Simulation summary

MACE-MPA-0 (machine-learned potential) predicts that MgRbBO3 [P63/mmc, no. 194] has a cell volume per atom of 12.0 Å³ per atom.

HSE06+D3(BJ) predicts that Mg4As2O9 [P-3c1, no. 165] ((0001) plane strained biaxially by -2.4%) (remark: doubtful: it includes the strain energy of another functional's geometry) has an elastic strain energy of -12.40 meV/atom.

hybrid DFT (HSE06) gives CrLaKO3 [C2, no. 5] a total magnetic moment per atom of 0.00 μ_B/atom.

DFT (r2SCAN) gives W3Ta3N4 [P4mm, no. 99] (under uniaxial strain of +2.25% in the [001] direction) a strain averaged over the two transverse directions of -0.472 %.

mBJ gives SnGe4Si7 [Cm] (+1.5% uniaxial strain along [010]) a hole effective mass (harmonic mean over directions) of 0.201 m₀.

DFT-PBEsol gives ordered Ge1.5Si1.5N4 [R-3m, no. 166] an effective mass of electrons of 0.37 m₀.

MACE-MPA-0 (machine-learned potential) gives AlTaB4 [Pmmm, no. 47] a compression modulus of 278 GPa.

CHGNet 0.3.0 (machine-learned potential) predicts that B3 ZnO has a cell volume per atom of 12.4 Å³ per atom. In experiments on ZnO (P63mc), the volume is 11.90 Å³/atom (293 K, diffraction).

DFT-PBE gives Hf3VS4Se4 [P-3m1, no. 164] a total magnetic moment per atom of 0.09 μ_B/atom.

PET-OMat-S (machine-learned potential) predicts that VSiC2 [P3m1] has a cell volume per atom of 11.1 Å³ per atom.

DFT-PBEsol gives ordered Ba0.5Sr0.5Hf0.5Ti0.5O3 [P4/nmm, no. 129] ((001) plane strained biaxially by -2.25%) an elastic strain energy of 17.92 meV/atom and a mean biaxial stress (tension positive) of -9.877 GPa.

DFT (LDA) gives Bi3AlO6 [R3] a computed Eg of 2.14 eV.

SevenNet-0 (machine-learned potential) gives NiTiSi [P-62m, no. 189] a polycrystalline shear modulus in the Voigt-Reuss-Hill approximation of 38.98 GPa, an isotropic Young's modulus in the Voigt–Reuss–Hill (VRH) scheme of 108.7 GPa, an elastic stiffness constant C11 of 218.5 GPa, an elastic stiffness constant C12 of 142.0 GPa, an elastic stiffness constant C13 of 157.6 GPa and an elastic stiffness constant C33 of 188.4 GPa.

r2SCAN0 predicts that dolomite-type BaB2TiO6 has a computed minimum vertical band gap of 5.391 eV.

PET-OMAD-S (machine-learned potential) gives rock-salt ZnS [Fm-3m, no. 225] a total energy with respect to the R3m structure (form 1) of 269.7 meV/atom.

PBE+U gives ordered In0.5Ga0.5FeO3 [P-3m1, no. 164] (AFM, alternating (0001) planes) a highest spin moment of any atom of 4.190 μ_B.

DFT (r2SCAN) gives beta-HgS [F-43m, no. 216] a ρ of 7.380 g cm⁻³, a nearest-neighbor distance averaged over all atoms of 2.571 angstrom, a unit cell dimension a of 5.938 angstrom and a ⟨dNN⟩ (S site, 4-fold coordination) of 2.571 angstrom. Experiment gives HgS (F-43m) a density of 7.7 g/cm³ (zincblende, 300 K) and a = 5.85 Å (cF8).

HSEsol predicts that ZrSi5Ge6 [P3m1, no. 156] has a computed Eg of 0.48 eV.

DFT-PBEsol predicts that VNiAu [Imm2] has a ρ of 12.80 g cm⁻³, a nearest-neighbor distance averaged over all atoms of 2.573 angstrom, a unit cell dimension a of 2.724 angstrom, a b lattice parameter of 3.610 angstrom, a length of lattice vector c of 8.088 angstrom and a ⟨dNN⟩ (Au site, 12-fold coordination) of 2.672 angstrom.

DFT-PBEsol gives NaScHf2O6 [I-42m] an E_form of -3.22 eV per atom.

HSE06@PBE predicts that HfSiC2 [P63mc] has a computed Eg of 1.61 eV.

DFT (LDA) gives Si6CGe5 [P3m1, no. 156] ((0001) plane strained biaxially by +1.5%) an electronic DOS in a window of about ±0.4 eV centered on the Fermi energy of 0.076 states/eV per atom.

PBE+D3(BJ) predicts that WTaAs2Cl2 [P-6m2, no. 187] (at p = 8 GPa) has a relative volume variation of -9.444 %.

DFT-PBE gives VYO3 [Pnma, no. 62] a ρ of 5.505 g cm⁻³, a nearest-neighbor distance averaged over all atoms of 2.056 angstrom, a unit cell dimension a of 5.629 angstrom, a b lattice parameter of 7.637 angstrom, a length of lattice vector c of 5.273 angstrom and a ⟨dNN⟩ (V site, 6-fold coordination) of 2.018 angstrom. Experimentally, VYO3 (Pnma) has a = 5.278, b = 5.606, c = 7.574 Å (orthorhombic distorted perovskite (GdFeO3 type), 295 K, Pbnm setting, neutron powder diffraction, on the paper's own axes).